Simulation summary

Na₂SnO₃ [C2/c] by G0W0 with the Bethe-Salpeter equation (from r2SCAN) → computed optical gap by G0W0 and the Bethe-Salpeter equation 4.86 eV, energy of the lowest direct exciton by G0W0 and the Bethe-Salpeter equation 4.92 eV, computed binding energy of the exciton that the optical gap counts 0.51 eV [expt.: band gap = 4.2 eV (powder, diffuse reflectance at room temperature)]
K₂CaAs₂O₇ [C2/c] by G0W0 with the Bethe-Salpeter equation (from r2SCAN) → computed optical gap by G0W0 and the Bethe-Salpeter equation 5.86 eV, energy of the lowest direct exciton by G0W0 and the Bethe-Salpeter equation 5.86 eV, computed binding energy of the exciton that the optical gap counts 1.15 eV
YOBr [P4/nmm] by G0W0 with the Bethe-Salpeter equation (from r2SCAN) → computed optical gap by G0W0 and the Bethe-Salpeter equation 6.33 eV, energy of the lowest direct exciton by G0W0 and the Bethe-Salpeter equation 6.33 eV, computed binding energy of the exciton that the optical gap counts 0.57 eV
cubic perovskite CsCaF₃ by G0W0 with the Bethe-Salpeter equation (from r2SCAN) → computed optical gap by G0W0 and the Bethe-Salpeter equation 10.18 eV, energy of the lowest direct exciton by G0W0 and the Bethe-Salpeter equation 10.18 eV, computed binding energy of the exciton that the optical gap counts 1.22 eV
quartz-type BPO₄ [P3₁21] by G0W0 with the Bethe-Salpeter equation (from r2SCAN) (remark: estimated for the indirect exciton, with the direct one at 10.16 eV) → computed optical gap by G0W0 and the Bethe-Salpeter equation 10.02 eV
AcAlF₆ [R-3] by G0W0 with the Bethe-Salpeter equation (from r2SCAN) → computed optical gap by G0W0 and the Bethe-Salpeter equation 11.33 eV, energy of the lowest direct exciton by G0W0 and the Bethe-Salpeter equation 11.33 eV, computed binding energy of the exciton that the optical gap counts 1.11 eV
InAlCl₄ [P2₁/c] by G0W0 with the Bethe-Salpeter equation (from r2SCAN) → computed optical gap by G0W0 and the Bethe-Salpeter equation 5.69 eV, energy of the lowest direct exciton by G0W0 and the Bethe-Salpeter equation 5.73 eV, computed binding energy of the exciton that the optical gap counts 0.79 eV
Bi2Sn2Se2S3 [P-3m1] by G0W0 with the Wannier-Mott model (from r2SCAN) (remark: with the binding by the Wannier-Mott model) → computed optical gap by G0W0 and the Bethe-Salpeter equation 0.62 eV
NaAlS₂ [I4/mcm] by G0W0 with the Bethe-Salpeter equation (from r2SCAN) (remark: estimated for the indirect exciton, with the direct one at 5.26 eV) → computed optical gap by G0W0 and the Bethe-Salpeter equation 5.00 eV
SrBe2(PO4)2 [P-3] by G0W0 with the Bethe-Salpeter equation (from r2SCAN) (remark: estimated for the indirect exciton, with the direct one at 8.75 eV) → computed optical gap by G0W0 and the Bethe-Salpeter equation 8.52 eV
cubic Na₂WO₄ by G0W0 with the Bethe-Salpeter equation (from r2SCAN) → computed optical gap by G0W0 and the Bethe-Salpeter equation 5.42 eV, energy of the lowest direct exciton by G0W0 and the Bethe-Salpeter equation 5.42 eV, computed binding energy of the exciton that the optical gap counts 2.37 eV
Cs₂SrCaBr₆ [I4/m] by G0W0 with the Bethe-Salpeter equation (from r2SCAN) → computed optical gap by G0W0 and the Bethe-Salpeter equation 6.47 eV, energy of the lowest direct exciton by G0W0 and the Bethe-Salpeter equation 6.49 eV, computed binding energy of the exciton that the optical gap counts 0.87 eV